Pd4Sc2Sn3 [No. 164]
functional: r2SCAN
imaginary dielectric function ε2 (interband only) at 3 eV: 14
imaginary dielectric function ε2 (interband only) at 5 eV: 9.5

LuMn6Sn6 [P6/mmm]
functional: r2SCAN
mean Lu Bader volume: 16.2 Å³
mean Mn Bader volume: 14.2 Å³
mean Sn Bader volume: 24.4 Å³

AlNi6W [No. 123]
functional: r2SCAN
Ni–Ni nearest-neighbor distance: 2.51 Å
minimum W–Ni interatomic distance: 2.51 Å
minimum Ni–Al interatomic distance: 2.52 Å

AgCa2Pt3Si4 [No. 115]
functional: r2SCAN
imaginary dielectric function ε2 (interband only) at 3 eV: 6.1
imaginary dielectric function ε2 (interband only) at 5 eV: 6.7

Ge2HfNbNi [No. 12]
functional: r2SCAN
unscreened plasma energy of the conduction electrons: 2.53 eV
minimum Drude plasma frequency over polarization directions: 2.25 eV
position of the lowest plasmon resonance: 19.05 eV
solar absorptivity of the opaque material: 48 %
visible light transmittance of a 10 nm film: 22 %
width of the hyperbolic region: 0.00 eV

AlBa2Co2F11 [No. 145]
functional: r2SCAN+U
mean Ba Bader volume: 23.6 Å³
mean Co Bader volume: 9.6 Å³
mean Al Bader volume: 3.0 Å³
mean F Bader volume: 13.6 Å³

Tm2V2O7 [Fd-3m]
functional: r2SCAN+U
mean local plus induced spin moment per V atom: 1 μ_B

FeNiV2 [No. 123]
functional: r2SCAN
total magnetic moment per atom: 0.45 μB per atom

Ag5Ca4Mg [No. 123]
functional: r2SCAN
DOS at the Fermi level: 0.62 per eV per atom

Al2CaLaPd4 [No. 187]
functional: r2SCAN
La quadrupolar coupling constant CQ (absolute value): 63.4 MHz
max. NQR freq. (La): 13.6 MHz
zz component of the Al electric-field-gradient tensor in its principal axis system: 3.49 ×10²¹ V/m²
asymmetry parameter η of the Al EFG tensor: 0.00
Al quadrupolar coupling constant CQ (absolute value): 12.4 MHz
max. NQR freq. (Al): 3.71 MHz

Na2IrCuH6 [P-3m1]
functional: HSE06
calculated Eg^dir: 2.76 eV
calculated band gap including spin-orbit coupling: 2.43 eV
calculated smallest same-k valence-to-conduction gap with SOC: 2.79 eV

Au2Cu3Ga [No. 65]
functional: r2SCAN
zz component of the Ga electric-field-gradient tensor in its principal axis system: 0.29 ×10²¹ V/m²
asymmetry parameter η of the Ga EFG tensor: 0.43
Ga quadrupolar coupling constant CQ (absolute value): 1.19 MHz
max. NQR freq. (Ga): 0.612 MHz

HfPu2Rb3Te6 [No. 12]
functional: r2SCAN+rVV10
average Rb Bader charge: 0.77 e
average Pu Bader charge: 1.51 e
average Hf Bader charge: 1.88 e
average Te Bader charge: -1.20 e

AlC2Ta4 [No. 63]
functional: r2SCAN
ε1 at 633 nm: 4.8
ε″(633 nm): 23

CaAu2AlSi [I-4m2]
functional: r2SCAN
11 component of the elastic stiffness tensor in Voigt notation: 130 GPa
12 component of the elastic stiffness tensor in Voigt notation: 51.8 GPa
13 component of the elastic stiffness tensor in Voigt notation: 86.9 GPa
33 component of the elastic stiffness tensor in Voigt notation: 134 GPa
44 component of the elastic stiffness tensor in Voigt notation: 31.7 GPa
66 component of the elastic stiffness tensor in Voigt notation: 26.0 GPa

C8H7NO2S [No. 14]
functional: r2SCAN+rVV10
energy separation between the two highest valence bands: 0.00 eV

Fr2WBr6 [Fm-3m]
functional: r2SCAN+U+rVV10
effective mass of electrons: 14.00 m₀

C5H3NI2 [Fmm2]
functional: r2SCAN+rVV10
mean atomic volume: 15.8 Å³/atom
expt.: volume = 16.30 Å³/atom (148 K, diffraction)

K3NaO6Pu2 [No. 12]
functional: r2SCAN
effective mass of electrons: 13.00 m₀

Al2ScZr2 [No. 127]
functional: r2SCAN
total magnetic moment per atom: 0.12 μB per atom

Ag2AuGa [No. 123]
functional: r2SCAN
Ga 4p orbital occupancy per atom: 2.5
centroid of the occupied Ga 4p PDOS (EF = 0): -3.76 eV

Bi2Cl8Mn [No. 12]
functional: r2SCAN+U+rVV10
E_f: -1.26 eV atom⁻¹

Y2MgAl2 [Cmmm]
functional: r2SCAN
Al–Al nearest-neighbor distance: 2.63 Å
minimum Mg–Al interatomic distance: 3.03 Å
minimum Y–Al interatomic distance: 3.09 Å

montroydite (HgO)
functional: r2SCAN+rVV10
11 component of the elastic stiffness tensor in Voigt notation: 137 GPa
12 component of the elastic stiffness tensor in Voigt notation: 35.9 GPa
13 component of the elastic stiffness tensor in Voigt notation: 55.4 GPa
22 component of the elastic stiffness tensor in Voigt notation: 63.7 GPa
23 component of the elastic stiffness tensor in Voigt notation: 26.7 GPa
33 component of the elastic stiffness tensor in Voigt notation: 74.1 GPa

AuBr8Cu2 [No. 12]
functional: r2SCAN+U+rVV10
E_f: -0.20 eV atom⁻¹

Au2Ga9Sr3 [No. 71]
functional: r2SCAN
intraband plasma frequency: 4.05 eV
rms Fermi velocity ⟨v_F²⟩^(1/2): 6.63 ×10⁵ m/s
product of electrical resistivity ρ and carrier mean free path λ: 21.0 ×10⁻¹⁶ Ω m²
lowest Drude plasma frequency: 3.76 eV
highest plasma frequency ωp in any direction: 4.54 eV
figure of merit ρλ along the optimal transport axis: 16.8 ×10⁻¹⁶ Ω m²

InSbS3 [Pnma]
functional: r2SCAN+rVV10 shifted to the HSE06 gap
refractive index na at 589 nm: 3.15
refractive index nb at 589 nm: 3.30
refractive index nc at 589 nm: 3.40

C30H16Cl2CuN4O4 [No. 2]
functional: r2SCAN+rVV10
width of the fully spin-polarized energy window below the VBM: 0.30 eV
energy of the other spin channel's band edge above the conduction band minimum: 0.01 eV

MnPb5S6 [No. 12]
functional: r2SCAN+rVV10 shifted to the HSE06 gap
zero-frequency electronic refractive index: 3.46
ε_inf: 12.0
589 nm refractive index: 4.30
optical anisotropy Δn in the long-wavelength limit: 0.046
optical birefringence at 589 nm: 0.139
threshold energy for direct absorption of 1 per micrometer: 1.63 eV

C7H12O10SZn [No. 9]
functional: r2SCAN+rVV10
11 component of the elastic stiffness tensor in Voigt notation: 44.0 GPa
12 component of the elastic stiffness tensor in Voigt notation: 23.5 GPa
13 component of the elastic stiffness tensor in Voigt notation: 23.2 GPa
22 component of the elastic stiffness tensor in Voigt notation: 42.2 GPa
23 component of the elastic stiffness tensor in Voigt notation: 28.9 GPa
33 component of the elastic stiffness tensor in Voigt notation: 39.4 GPa

BrCl2I2Rb6 [No. 12]
functional: r2SCAN+rVV10
Cl 3p orbital occupancy per atom: 5.8
centroid of the occupied Cl 3p PDOS (EF = 0): -5.27 eV

C16H20N2OS [No. 2]
functional: r2SCAN+rVV10
energy separation between the two highest valence bands: 0.29 eV